Calculations on SAt (P-1) with HISS+SOC yield a theoretical smallest valence-to-conduction band gap at the same k-point of 2.409 eV. Calculations on Pb6S5Te (C2/m) with M05-2X yield a theoretical smallest valence-to-conduction band gap at the same k-point of 3.001 eV. With TASK, we obtain for InAlS3 (R3c) (ε_[0001] = -1.5%, uniaxial) a theoretical smallest valence-to-conduction band gap at the same k-point of 3.261 eV. Calculations on wurtzite BeO (P6_3mc) (ε_[11-20] = +1%, uniaxial) with r2SCAN yield a theoretical smallest valence-to-conduction band gap at the same k-point of 8.439 eV. As measured, unstrained BeO (P63mc) has a band gap of 10.6 eV. With HSE06, we obtain for rock-salt CaTe (Fm-3m) (+4.5% biaxial strain in the (110) plane) a theoretical smallest valence-to-conduction band gap at the same k-point of 3.127 eV. Calculations on β-Ga2O3 (C2/m) (-2% biaxial strain in the (001) plane) with HSE06 yield a theoretical smallest valence-to-conduction band gap at the same k-point of 4.463 eV. As measured, unstrained Ga2O3 (β, C2/m) has a smallest direct gap of 4.9 eV (ARPES). With GLLB-SC, we obtain for GaAl2N3 (I4/mmm) (pressurized to 5 GPa) a theoretical smallest valence-to-conduction band gap at the same k-point of 5.247 eV. Measurements on GaAl2N3 (alloy, P63mc) find a band gap of 4.87 eV (film, optical transmittance and reflectance). With DD-r2SCANH, we obtain for MgLi2SnTe4 (I-4) (pressurized to 1 GPa) a theoretical smallest valence-to-conduction band gap at the same k-point of 2.670 eV. With HISS, we obtain for rhombohedral LaAlO3 (biaxial ε_∥ = -3%, (0001) plane) a theoretical smallest valence-to-conduction band gap at the same k-point of 5.658 eV. In experiments on unstrained LaAlO3 (R-3c), the band gap is 5.6 eV (single crystal, optical measurement). With M08-HX, we obtain for Ga4SnAs2Se (I-42m) a theoretical smallest valence-to-conduction band gap at the same k-point of 3.277 eV. Calculations on AlInWO6 (P312) (biaxial ε_∥ = +1%, (10-10) plane) with PBE0 yield a theoretical smallest valence-to-conduction band gap at the same k-point of 4.629 eV. Calculations on RbKZnSn (P21/m) (+2.4% biaxial strain in the (001) plane) with DD-r2SCANH (remark: doubtful: the k-points may have missed a band edge, or a crossing of bands) yield a theoretical smallest valence-to-conduction band gap at the same k-point of 1.214 eV. Calculations on Mg2CdZn3Te6 (P3m1) with HSE06 yield a theoretical smallest valence-to-conduction band gap at the same k-point of 2.077 eV. With r2SCAN, we obtain for LaAuSe2 (C2/m) (biaxial ε_∥ = -1%, (001) plane) a theoretical smallest valence-to-conduction band gap at the same k-point of 1.390 eV. Calculations on La2Y2O4TeSe (Amm2) (-2% biaxial strain in the (001) plane) with GAM yield a theoretical smallest valence-to-conduction band gap at the same k-point of 1.835 eV. Calculations on Na2LiRhCl6 (R3) (+1.6% uniaxial strain along [0001], other dimensions held) with HSE06 yield a theoretical smallest valence-to-conduction band gap at the same k-point of 3.736 eV. Calculations on B3N2P (C222) (pressurized to 3 GPa) with HSE06 yield a theoretical smallest valence-to-conduction band gap at the same k-point of 2.393 eV. Calculations on rhombohedral Ca3SiO5 (uniaxial ε_[0001] = +1%, ε_⊥ = 0) with HSE06 yield a theoretical smallest valence-to-conduction band gap at the same k-point of 4.837 eV. Calculations on Rb2LiSbCl6 (Fm-3m) (in the unit cell of Rb2LiAlCl6) with HSE06 yield a theoretical smallest valence-to-conduction band gap at the same k-point of 4.261 eV. Calculations on Ca2SnGeP4 (I-4) with HSE06 yield a theoretical smallest valence-to-conduction band gap at the same k-point of 2.312 eV and a reciprocal of the direction-averaged inverse hole effective mass of 0.406 m_0. Calculations on YAP (YAlO3) (ε_[100] = -1.2%, uniaxial) with DD-r2SCANH yield a theoretical smallest valence-to-conduction band gap at the same k-point of 8.643 eV. With MN12-SX, we obtain for Ba2LaNbO6 (I4/m) a theoretical smallest valence-to-conduction band gap at the same k-point of 4.883 eV. Calculations on ZnO (P3m1) with RS-DDH yield a theoretical smallest valence-to-conduction band gap at the same k-point of 2.823 eV. In experiments on ZnO (wurtzite, P63mc), the band gap is 3.37 eV (bulk). With HSE12s, we obtain for YBi3O4Se2 (Amm2) (biaxial ε_∥ = -0.5%, (001) plane) a theoretical smallest valence-to-conduction band gap at the same k-point of 2.612 eV.